According to MACE-MPA-0 (machine-learned potential), SrMgTi2O6 [Fm-3m] has a mean atomic volume of 11.8 Å^3/atom. At the GGA-PBEsol level, Hg4SSe3 [P-43m, cubic] (remark: without LO-TO splitting) shows a maximum zone-center phonon frequency (no LO-TO splitting) of 237 cm-1. According to GGA-PBE, GaVC2 (gallium vanadium carbide) [P3m1, trigonal] has an E_f of 0.43 eV per atom. In the lab, O2Si (P41212) shows a shear modulus of 39.1 GPa (low cristobalite), a Young's modulus of 65 GPa (low cristobalite, 296 K), a C11 of 59.4 GPa (Brillouin scattering), a C12 of 3.8 GPa (single crystal, Brillouin scattering) and a C13 of -4.4 GPa (single crystal, Brillouin scattering). According to GGA-PBE, α-cristobalite O2Si has an arithmetic mean of the Voigt and Reuss shear moduli of 41.27 GPa, a Young's modulus E in the Hill approximation of 64.26 GPa, an elastic constant C11 of 57.91 GPa, an elastic constant C12 of 1.62 GPa and an elastic constant C13 of -6.81 GPa. According to GGA-PBE, YAlO3 (yttrium aluminum oxide) [R32, rhombohedral] (+2% (0001) biaxial strain, out-of-plane dimension fixed) has a calculated bandgap energy of 3.85 eV. In the lab, Li2PdO2 (Immm) shows a volume of 10.41 Å³/atom (diffraction). According to MACE-MPA-0 (machine-learned potential), Li2PdO2 (lithium palladium oxide) [C2/c, monoclinic] has a mean atomic volume of 11.0 Å^3/atom. At the PBE+D3(BJ) level, ZrHfS4 (zirconium hafnium sulfide) [P-6m2, hexagonal] (using the ZrMoS4 cell parameters) (remark: doubtful) shows a DOS within ~0.2 eV of E_F of 0.118 states/eV per atom. According to PBE+U, ScCuTe2 (scandium copper telluride) [P3m1, trigonal] has an effective mass of electrons of 0.66 m_0. According to r²SCAN, Nb4AlC3 [P63/mmc] (-1.5% uniaxial strain along [1-100]) has a DOS within ~0.4 eV of E_F of 0.274 states/eV per atom. In the lab, KNaSe (Pnma) shows a volume of 28.00 Å³/atom (diffraction). At the r²SCAN level, KNaSe [P4/nmm] shows a mean atomic volume of 31.4 Å^3/atom. According to GGA-PBE, WTiRu2O8 (tungsten titanium ruthenium oxide) [P2/m, monoclinic] has an E_f of -1.73 eV per atom. At the revPBE+D3(BJ) level, InS (indium sulfide) [C2/m, monoclinic] (under biaxial strain of +1% in the (001) plane) shows a strain energy per atom of 1.458 meV per atom and an average in-plane stress (tensile positive) of 1.028 GPa. At the HSE06@PBE level, As2GaIn3P2 [Amm2, orthorhombic] (P = 1 GPa) shows a calculated lowest direct bandgap of 0.883 eV. According to GGA-PBE, a two-dimensional crystal of Ga2SeTe (ε = +2% along the shortest lattice translation, zero transverse strain) has a mean nearest-neighbour distance of 2.539 Å, a thickness d from the bottommost to the topmost atom of 4.875 Å, a shortest Se–neighbor distance in the first coordination shell of 2.548 Å and a d_max from Se to its first coordination shell of 2.569 Å. At the GGA-PBEsol level, cubic CsPbF3 [Pm-3m] (-0.5% uniaxial strain along [001]) shows a strain energy per atom of 0.187 meV per atom and a uniaxial normal stress (compression negative) of -0.449 GPa. According to revTPSS, TiBiFe2O6 (titanium bismuth iron oxide) [R3, rhombohedral] (under biaxial strain of +1.5% in the (0001) plane) has a DOS within ~0.2 eV of E_F of 0.695 states/eV per atom, a spin polarisation near the Fermi level of -22.18 % and a highest spin magnetic moment among all atomic sites of 3.654 Bohr magnetons. At the GGA-PBEsol level, CdSrNF [R3m] shows a calculated density of 5.573 g/cm³, a mean nearest-neighbour distance of 2.354 Å, an a-axis lattice constant of 3.705 Å, a lattice constant c of 17.52 Å and a mean distance between the cadmium site and the 3 closest atoms of 2.277 Å. At the PBE+U level, As2Cr3O8 [P21/c, monoclinic] shows a total magnetic moment per atom of 0.31 μB/atom. At the r²SCAN level, PtLiSi (platinum lithium silicide) [F-43m, cubic] shows a DOS within ~0.2 eV of E_F of 0.421 states/eV per atom and a Fermi velocity averaged over the Fermi surface of 8.769 10⁵ m/s. According to GGA-PBE, Ti2SnO6 (titanium tin oxide) [C222, orthorhombic] has a calculated density of 2.677 g/cm³, a mean nearest-neighbour distance of 1.832 Å, an a-axis lattice constant of 5.787 Å, a b of 10.32 Å, a lattice constant c of 6.448 Å and a mean distance between the tin site and the 4 closest atoms of 1.953 Å. At the GGA-PBE level, the Co-Ni-Zn compound Co2NiZn [P4/mmm, tetragonal] shows a DOS within ~0.2 eV of E_F of 1.243 states/eV per atom, a Fermi velocity averaged over the Fermi surface of 2.402 10⁵ m/s, a spin polarisation near the Fermi level of -71.98 % and a highest spin magnetic moment among all atomic sites of 1.537 Bohr magnetons. According to GGA-PBE, Sr2HfTiO6 (strontium hafnium titanium oxide) [Pmm2, orthorhombic] has a calculated density of 6.177 g/cm³, a mean nearest-neighbour distance of 2.103 Å, an a-axis lattice constant of 4.055 Å, a b of 8.016 Å, a lattice constant c of 4.115 Å and a mean distance between the strontium site and the 4 closest atoms of 2.732 Å. According to GGA-PBE, SnPb4Si (tin lead silicide) [P3m1, trigonal] (P = 3 GPa) has a mean atomic volume of 35.2 Å^3/atom. According to r²SCAN, ZnCr2O4 [Fd-3m] (remark: not the ground state) has a total magnetic moment per atom of 0.86 μB/atom. According to GGA-PBEsol, LaAg2 [P6/mmm] (on the lattice of LaCu2) has a DOS within ~0.2 eV of E_F of 0.584 states/eV per atom and a Fermi velocity averaged over the Fermi surface of 5.638 10⁵ m/s. Measurements on MnBi (NiAs type, P63/mmc) at ambient pressure find a saturation moment per atom of 1.98 μB (annealed above 200 C). At the LDA level, the Mn-Bi compound MnBi [P63/mmc, hexagonal] (P = 6 GPa) shows a total magnetic moment per atom of 1.22 μB/atom. According to WC, a sheet of NiBrI (remark: without LO-TO splitting) has a maximum zone-center phonon frequency (no LO-TO splitting) of 194 cm-1. At the rev-vdW-DF2 level, Bi2GeSb2Te7 [P3m1, trigonal] (+3% (0001) biaxial strain, out-of-plane dimension fixed) (remark: doubtful: the gap is so narrow that the bands may be inverted) shows an effective mass of electrons of 0.13 m_0. At the LDA level, wurtzite AlP [P63mc] shows a mean atomic volume of 20.0 Å^3/atom. According to GGA-PBE, CdZnS2 (cadmium zinc sulfide) [Cm, monoclinic] ([100], [010] shear strain component = +5.4%) has a harmonic mean of the directional hole effective masses of 0.403 m_0. According to GGA-PBE, LiPSe2 [Cc, monoclinic] (using the LiAsSe2 cell parameters) (remark: doubtful) has a static dielectric constant ε_0 of 13.5. According to GGA-PBE, Ba2ZrRuO6 (barium zirconium ruthenium oxide) [Fm-3m, cubic] (P = 1.5 GPa) (remark: doubtful: the average over energy may be far from the value at the Fermi level itself, and can even change the other way) has a spin polarisation near the Fermi level of -94.08 %.